{"formula": "rhombohedral GaAl6P7", "sg": "R3m, #160", "case": "uniaxially strained by +1% along [1-100]", "xc": "GFN1-xTB (tight binding)", "energy relative to the unstrained structure [meV atom⁻¹]": 0.665, "stress along the uniaxial loading direction (positive for tension) [GPa]": 0.989}
{"formula": "Al3NP2", "sg": "C222", "case": "+1% uniaxial strain along [100]", "xc": "MACE-MPA-0 (machine-learned potential)", "atomic volume [Å^3/atom]": 16.7}
{"formula": "In6Te3Se2S", "case": "2D slab", "xc": "DFT (r2SCAN)", "calculated minimum direct band gap [eV]": 1.584}
{"formula": "tetragonal Mg2CdHg2Te5", "sg": "I-4m2, #119", "case": "under biaxial strain of -3% in the (110) plane", "xc": "DFT-LDA", "atomic volume [Å^3/atom]": 32.4}
{"formula": "monoclinic barium disulfide", "sg": "C2/c, #15", "case": "shear strain of +6.75% between the [100] and [010] directions", "xc": "AM05", "calculated minimum direct band gap [eV]": 1.607}
{"formula": "orthorhombic CoNi3B2", "sg": "Fmm2, #42", "case": "+3% [001] uniaxial strain, lateral dimensions fixed", "xc": "PET-OMat-S (machine-learned potential)", "energy relative to the unstrained structure [meV atom⁻¹]": 9.771, "stress along the uniaxial loading direction (positive for tension) [GPa]": 11.58}
{"formula": "Cr3GaO", "sg": "Pm-3m", "case": "on the lattice of Cr3GaN", "xc": "hybrid DFT (HSE06)", "net magnetization [μ_B/atom]": 0.21}
{"formula": "rhombohedral Ge7Si3", "sg": "R3m, #160", "case": "under biaxial strain of -1.6% in the (10-10) plane", "xc": "DFT (PBE)", "remark": "doubtful: the gap is so narrow that the bands may be inverted", "electron effective mass [m₀]": 0.12}
{"formula": "tetragonal Pb2HfTaO6", "sg": "P4/mmm, #123", "case": "under biaxial strain of -1% in the (001) plane", "xc": "DFT (PBE)", "density of states within about 0.2 eV of the Fermi energy [states/eV per atom]": 0.325}
{"formula": "monoclinic LaYLu2O6", "sg": "Pm, #6", "case": "+2% [100] uniaxial strain, lateral dimensions fixed", "xc": "DFT (PBE)", "electron effective mass [m₀]": 0.54}
{"formula": "KScZr2O6", "sg": "Amm2", "xc": "DFT (r2SCAN)", "calculated minimum direct band gap [eV]": 4.166}
{"formula": "ScGaN2", "sg": "C2/m", "xc": "DFT-LDA", "calculated E_g [eV]": 1.11}
{"formula": "rhombohedral Sb", "sg": "R-3m", "xc": "DFT (r2SCAN)", "remark": "doubtful", "density of states within about 0.2 eV of the Fermi energy [states/eV per atom]": 0.053, "total-energy difference E − E_Pm-3m [meV atom⁻¹]": -80.26}
{"formula": "orthorhombic Tl2InI3", "sg": "Cmmm, #65", "xc": "WC", "harmonic mean of the directional hole effective masses [m₀]": 0.340}
{"formula": "Mn2Ir4HgGe", "sg": "R-3m", "xc": "DFT (r2SCAN)", "remark": "doubtful: it includes the strain energy of another functional's geometry", "formation energy [eV/atom]": -0.12}
{"formula": "trigonal SnGe7Si4", "sg": "P3m1, #156", "case": "under biaxial strain of +3% in the (0001) plane", "xc": "PET-MAD-S 1.6 (machine-learned potential)", "atomic volume [Å^3/atom]": 24.0}
{"formula": "tetragonal Pb2TiSnO6", "sg": "I4/m, #87", "xc": "DFT (PBEsol)", "calculated E_g [eV]": 2.26}
{"formula": "tetragonal Zn4ZrSb2As2", "sg": "P4/mmm, #123", "case": "under biaxial strain of -1.5% in the (001) plane", "xc": "PET-OMAD-S (machine-learned potential)", "atomic volume [Å^3/atom]": 21.3}
{"formula": "CaHgAs", "sg": "P63/mmc", "xc": "DFT-LDA", "atomic volume [Å^3/atom]": 22.2}
{"formula": "ruthenium metal", "xc": "GFN1-xTB (tight binding)", "atomic volume [Å^3/atom]": 14.1, "expt.": "volume = 13.55 Å³/atom (diffraction)"}
{"formula": "VReS4", "case": "2D slab, -2% in-plane biaxial strain", "xc": "DFT (r2SCAN)", "IP [eV]": 5.83}
{"formula": "cubic Ba2PSbO6", "sg": "Fm-3m, #225", "xc": "DFT (PBEsol)", "calculated density [g/cc]": 6.633, "mean nearest-neighbor separation [angstrom]": 2.032, "lattice constant a [angstrom]": 8.063, "average of the 6 shortest interatomic distances from the P site [angstrom]": 1.760}
{"formula": "Fe2CoPtNi8", "sg": "Amm2", "xc": "PET-OMat-S (machine-learned potential)", "formation energy [eV/atom]": -0.07}
{"formula": "GeSb2Se4", "case": "2D slab", "xc": "rev-vdW-DF2", "remark": "doubtful", "CBM depth below vacuum [eV]": 5.75}